monoclinic ZrSn2S4Se2 [Cm], ε_biax = +0.75% in the (010) plane; r²SCAN+D3(BJ); lattice constant a: 13.75 Å; b-axis length: 3.708 Å; lattice constant c: 9.024 Å; density: 4.602 g/cm³; average distance from each atom to its closest neighbor: 2.582 Å; minimum first-shell distance around Se: 2.651 Å
FrPbF3 [R3c]; N12; calculated bandgap: 3.31 eV
tetragonal CaMgPtGe2 [I-4m2]; SOGGA11; heat of formation: -0.77 eV/atom
rhombohedral CsNbCl6 [R-3]; PET-MAD-S 1.6 (machine-learned potential); compression modulus: 11 GPa
tetragonal YRuZnSi2 [I-4m2]; GGA-PBEsol; DOS within ~0.2 eV of EF: 0.743 states/eV per atom; G_VRH: 58.76 GPa; isotropic Young's modulus in the Voigt–Reuss–Hill (VRH) scheme: 154.5 GPa; c11: 191.3 GPa; c12: 87.65 GPa; c13: 122.3 GPa
tetragonal Mo3Au2 [I4/mmm]; PET-OMAD-S (machine-learned potential); lowest optical-branch frequency at the BZ center (negative for an imaginary mode): 114.5 1/cm
Ag2CdSnSe4 [I-42m]; vdW-DF2; heat of formation: -0.35 eV/atom [experiment: Ag2CdSnSe4 (orthorhombic, Cmc21): formation enthalpy = -300.8 kJ/mol (298 K, EMF)]
cubic Co4Hf3V [Im-3m]; HSE; calculated bandgap: 0.00 eV
tetragonal ZnV2Ga4 [I4/mmm]; AM05; heat of formation: -0.07 eV/atom
hexagonal Y3PtGa3Si2 [P-62m]; SevenNet-0 (machine-learned potential); heat of formation: -0.82 eV/atom
trigonal Sc2S [P-3m1], uniaxially strained by +3.6% along [1-100], zero transverse strain; WC (remark: without LO-TO splitting); top zone-centre optical mode: 339 1/cm
tetragonal TaNbCrRu [P4mm]; GGA-PBEsol; lowest optical-branch frequency at the BZ center (negative for an imaginary mode): 112.4 1/cm
cubic ZrNiCu4 [F-43m]; GGA-PBEsol; lowest optical-branch frequency at the BZ center (negative for an imaginary mode): 97.01 1/cm
rock-salt GaN [Fm-3m]; sX-LDA; calculated bandgap: 1.62 eV [experiment: GaN (wurtzite, P63mc): band gap = 3.4 eV (at Γ)]
tetragonal BaCuP [I4_1md]; GGA-PBEsol; G_VRH: 37.69 GPa; isotropic Young's modulus in the Voigt–Reuss–Hill (VRH) scheme: 94.86 GPa; c11: 112.0 GPa; c12: 40.04 GPa; c13: 38.07 GPa
cubic ZrTaMo2 [Fm-3m]; SCAN; heat of formation: -0.04 eV/atom
rhombohedral Sc3As2 [R-3m]; GGA-PBEsol; atomic volume: 22.0 Å³/atom [experiment: Sc3As2 (Pnma): volume = 20.49 Å³/atom (diffraction)]
orthorhombic ZrGaAl2 [Fmmm]; MS-PBEl; atomic volume: 17.6 Å³/atom
Cu2NiSiO4 [P2/m]; PET-OMat-S (machine-learned potential); G_VRH: 70.05 GPa; isotropic Young's modulus in the Voigt–Reuss–Hill (VRH) scheme: 184.7 GPa; isotropic Poisson ratio (VRH): 0.318; polycrystalline longitudinal sound velocity: 6.857 km s⁻¹; polycrystalline transverse sound velocity: 3.541 km s⁻¹; Debye temperature ΘD from the average sound velocity: 542.0 K
orthorhombic NaScSeTe [I2_12_12_1]; HSE; calculated minimum direct band gap: 3.047 eV
monoclinic Au4H4SeS3 [Cm]; PET-OMat-S+D3(BJ) (machine-learned potential); atomic volume: 18.3 Å³/atom
orthorhombic AgPdO2 [Pmmm]; r²SCAN; DOS within ~0.2 eV of EF: 0.402 states/eV per atom; ⟨vF⟩: 3.373 10⁵ m/s; polarization-averaged intraband plasma energy: 3.187 eV; orientation-averaged ρλ product: 18.69 10⁻¹⁶ Ω m²
beta-ZrMo2O8, uniaxially strained by -2.4% along [010], zero transverse strain; GGA-PBEsol (remark: without LO-TO splitting); top zone-centre optical mode: 1002 1/cm
CuAu-type InGaP2, +0.5% uniaxial deformation along [001]; r²SCAN; atomic volume: 22.9 Å³/atom